DFT results

[PET-OMat-S (machine-learned potential)] MgCdHg₄Te₆ (#156), biaxially strained by +1.5% in the (0001) plane: atomic volume = 37.2 Å3/atom
[DFT (LDA)] In₃GaBi₄ (#115): atomic volume = 35.1 Å3/atom
[HSE03] VAu₄ (#139), biaxially strained by +1.5% in the (001) plane: atomic volume = 16.8 Å3/atom
[DFT-PBEsol] ScNbV2P2 (I4mm): atomic volume = 14.3 Å3/atom
[DFT-PBEsol] Ag₂CS₃ (#11): atomic volume = 20.0 Å3/atom
[DFT (LDA)] 8H-SiC (P63mc): atomic volume = 10.1 Å3/atom [lab value: volume = 10.34 Å³/atom (8-layer polytype, diffraction)]
[DFT (r2SCAN)] KHClI (#6), P = 8 GPa: atomic volume = 22.5 Å3/atom
[optB88-vdW] SrHN (#107): atomic volume = 14.5 Å3/atom
[DFT-PBEsol] BeZn₂OTe₂ (#186): atomic volume = 20.4 Å3/atom
[HSE12s] Au₂AgZn (#123): atomic volume = 16.8 Å3/atom
[DFT (r2SCAN)] NaFeO₃ (#148): atomic volume = 10.9 Å3/atom
[DFT (r2SCAN)] KLaSTe (#160): atomic volume = 33.9 Å3/atom
[DFT-PBEsol] AgPt₂Zn₂Ga₂ (#166): atomic volume = 15.6 Å3/atom
[TM] HfTiSi (P4/nmm), +0.8% uniaxial strain along [110]: atomic volume = 16.9 Å3/atom
[DFT (r2SCAN)] NbMoCN (R3m), at 2.5 GPa: atomic volume = 10.7 Å3/atom
[PBEsol+D3(BJ)] CdMg₃Se₄ (#25): atomic volume = 25.8 Å3/atom